Formula; Space group; System; Theory; Remark; Largest on-site spin moment [μB]; measured
cubic Al2Pu; Fd-3m; -; PBEsol; -; 4.889; -
SrRuO3; Imma; -; HSE06; -; 1.447; SrRuO3 (Pnma): ordered moment 1.4 μB (for Ru, neutron powder diffraction)
monoclinic MoSrF6; C2; -; LDA; -; 1.047; -
orthorhombic Sn2InBr5; Fmmm; Zn_In, 1 in every 4 substituted; PBEsol; -; 0.362; -
cubic UCs2Br6; Fm-3m; -; HSE06; -; 1.949; -
tetragonal RuTiBa2O6; P4/mmm; -; HSEsol; -; 1.119; -
MnCa2I6; -; free-standing 2D crystal; PBEsol; -; 4.507; -
tetragonal MnK2I5(1 0 0) slab; I4mm; thickness t = 8.3 Å; r2SCAN+rVV10; -; 4.119; -
tetragonal Al2CuO4; I4_1/amd; -; HSEsol; -; 0.812; -
Bi2O2Se; I4/mmm; Re substituting for Bi, 1 in 18; r2SCAN; doubtful: the result may have an error that comes from the set-up or the analysis; 1.037; -
trigonal MnScCsBr6(11-20) slab; P312; thickness t = 13.6 Å; optB88-vdW; -; 4.496; -
FePtO2; -; thin film exposing the (11-20) face, thickness t ≈ 8 Å (ordered-cell indices), Ni substitution at the outermost Fe sites; HSE03; -; 2.243; -
monoclinic CuSr2P2O8; C2/m; -; PBEsol+U; not the ground state; 0.692; -
monoclinic Sn3Mn2O8; C2/m; -; r2SCAN; -; 4.292; -
Na3HoCl6; P21/c; -; mTASK; -; 3.905; -
cubic TaFeBa2O6; Fm-3m; -; AM05; not the ground state; 3.939; -
Zn17BS18; R3m; -; HSEsol; doubtful; 0.029; -
trigonal VMg2I6; P-31m; free-standing 2D crystal, 2L; HSE06+D3; -; 2.673; -
trigonal PbMnTeO6(11-20) slab; P312; thickness t = 5.1 Å; PBEsol; "not the ground state; doubtful: the result may have an error that comes from the set-up or the analysis"; 2.194; -
trigonal PdCo6Fe(11-20) slab; P3m1; thickness t = 3.8 Å; HSE06; -; 3.262; -
tetragonal WCuBa2O6; I4/mmm; -; r2SCAN+D3(BJ); -; 0.711; -
Hf2ZrCr2N5; R-3m; -; HSE06; -; 2.482; -
InNiF6; R-3; (10-10) surface, 4.4 Å film; HSE06; -; 2.197; -
tetragonal VRb2F4; I4/mmm; -; WC; -; 2.524; -
CuSO4; P-42c; -; HSE12; -; 0.848; CuSO4 (Pnma): ordered moment 1 μB (powder, for Cu, neutron diffraction)
rhombohedral CrCuS2(11-20) slab; R3m; thickness t = 6.9 Å; AM05; -; 3.086; -
triclinic CuBaP2O7; P-1; -; PBEsol; -; 0.654; -
tetragonal PaCl4(0 0 1) slab; I4_1/amd; thickness t = 9.4 Å; r2SCAN; -; 1.072; -
FeZrBr6; C2/m; -; TASK; -; 3.721; -
monoclinic IrAg2BaF8; P2/m; -; HSEsol; -; 0.619; -
tetragonal Mn2KRbF6; I-42m; -; TASK; not the ground state; 4.705; -
monoclinic MoGe2O6(0 0 1) slab; C2/c; thickness t = 10.6 Å; HSEsol; -; 0.525; -